{"compound": "HfSSe", "space_group": "P3m1", "system": "-1.5% biaxial strain in the (0001) plane", "method": "rev-vdW-DF2", "calculated band gap [eV]": 0.4}
{"compound": "NbRhBa3O7", "space_group": "I4mm", "system": "-1.2% biaxial strain in the (100) plane", "method": "PBEsol", "energy relative to the unstrained cell [meV/atom]": 3.609, "mean in-plane stress, positive in tension [GPa]": -3.192}
{"compound": "In2NAs", "space_group": "R3m", "method": "PET-MAD-S 1.6 (machine-learned potential)", "volume [Å³/atom]": 21}
{"compound": "H2CdGeO4", "space_group": "Pm", "system": "-1% biaxial strain in the (001) plane", "method": "PBE", "calculated smallest direct gap [eV]": 1.544}
{"compound": "CsKMgSe2", "space_group": "P-4m2", "method": "r2SCAN", "lattice constant a [Å]": 4.854, "lattice constant c [Å]": 7.263, "density [g/cm³]": 3.437, "mean distance to the nearest neighbour [Å]": 2.998, "shortest distance from K to its first shell of neighbours [Å]": 3.359, "longest distance from K to its first shell of neighbours [Å]": 3.432}
{"compound": "MoTaN2", "space_group": "P6_3/mmc", "method": "LDA", "density of states within about 0.2 eV of the Fermi level [states/eV per atom]": 0.333}
{"compound": "CoK4O3", "space_group": "Cc", "method": "r2SCAN", "largest spin moment on one atom [μB]": 2.490}
{"compound": "ordered CuGaS0.5Se1.5", "system": "2D slab", "method": "PBE+D3(BJ)", "remark": "doubtful", "ionization energy [eV]": 5.2}
{"compound": "wurtzite InSb", "space_group": "P63mc", "method": "SevenNet-0 (machine-learned potential)", "lowest optical phonon at the zone centre (negative if imaginary) [cm⁻¹]": 37.41}
{"compound": "PtIr2TiSi4", "space_group": "Pm", "method": "r2SCAN", "shortest distance from Ti to its first shell of neighbours [Å]": 2.579, "longest distance from Ti to its first shell of neighbours [Å]": 2.665}
{"compound": "Co2Ru2TiTa", "space_group": "Imm2", "system": "-1.5% biaxial strain in the (010) plane", "method": "LDA", "density of states within about 0.2 eV of the Fermi level [states/eV per atom]": 1.215}
{"compound": "CoBe", "space_group": "Pm-3m", "method": "PBEsol", "density of states within about 0.2 eV of the Fermi level [states/eV per atom]": 0.921, "mean Fermi velocity [10⁵ m/s]": 3.561, "spin polarisation near the Fermi level [%]": -50.79, "largest spin moment on one atom [μB]": 0.388}
{"compound": "ordered W0.75Mo0.25O3", "space_group": "P4/mmm", "system": "+2% biaxial strain in the (110) plane, other dimensions held", "method": "LDA", "mean distance to the nearest neighbour [Å]": 1.915, "shortest distance from O to its first shell of neighbours [Å]": 1.907, "longest distance from O to its first shell of neighbours [Å]": 1.931}
{"compound": "PX-phase TiPbO3", "system": "+3% biaxial strain in the (001) plane", "method": "PBEsol", "strain normal to the (001) plane [%]": -1.441}
{"compound": "Si2GeO6", "space_group": "C222", "system": "+2.25% biaxial strain in the (001) plane", "method": "PBEsol", "mean in-plane stress, positive in tension [GPa]": 2.595}
{"compound": "ZrSiTe", "space_group": "P4/nmm", "system": "-1% uniaxial strain along [110]", "method": "r2SCAN+rVV10", "remark": "doubtful: it relaxed to a cell whose proportions differ from the given one's by over 8%; without LO-TO splitting", "highest zone-center phonon frequency [cm-1]": 340}
{"compound": "HfN", "space_group": "P6_3/mmc", "system": "-3% biaxial strain in the (0001) plane", "method": "PET-MAD-S 1.6 (machine-learned potential)", "remark": "without LO-TO splitting", "highest zone-center phonon frequency [cm-1]": 643}
{"compound": "PtIrReV", "space_group": "Pmm2", "method": "PET-MAD-S 1.6 (machine-learned potential)", "shear modulus (Hill average) [GPa]": 133.5, "Young's modulus (Hill average) [GPa]": 341.4, "Poisson's ratio (Hill average)": 0.279, "longitudinal speed of sound in a polycrystal [km/s]": 4.870, "transverse speed of sound in a polycrystal [km/s]": 2.698, "elastic Debye temperature [K]": 370.1}
{"compound": "GeTiO4", "space_group": "P312", "system": "+1% biaxial strain in the (0001) plane", "method": "PBEsol", "volume [Å³/atom]": 22}
{"compound": "TaRu2Ag", "space_group": "Fm-3m", "method": "r2SCAN+SOC", "density of states within about 0.2 eV of the Fermi level [states/eV per atom]": 1.305, "mean Fermi velocity [10⁵ m/s]": 2.928}
{"compound": "tetragonal LiBO2", "system": "-1% uniaxial strain along [001]", "method": "HSE06@PBE", "calculated smallest direct gap [eV]": 9.295, "lab value": "unstrained LiBO2 (P21/c): optical gap 7.56 eV (vacuum-UV transmission cutoff)"}
{"compound": "Mn2CrO4", "space_group": "C2/c", "method": "r2SCAN", "net magnetic moment [μB/atom]": 0.3, "lab value": "Mn2CrO4 (spinel): saturation moment per atom 0.154 μB"}
{"compound": "Mn5V5Si6", "space_group": "P31m", "method": "MACE-MPA-0 (machine-learned potential)", "remark": "not the ground state", "shear modulus (Hill average) [GPa]": 94.63, "Young's modulus (Hill average) [GPa]": 236.3, "elastic constant C11 [GPa]": 298.7, "elastic constant C12 [GPa]": 124.8, "elastic constant C13 [GPa]": 66.84, "elastic constant C33 [GPa]": 298.7}
{"compound": "TiO2-II", "method": "r2SCAN+rVV10", "calculated smallest direct gap [eV]": 3.001, "lab value": "TiO2 (anatase, I41/amd): smallest direct gap 3.5 eV"}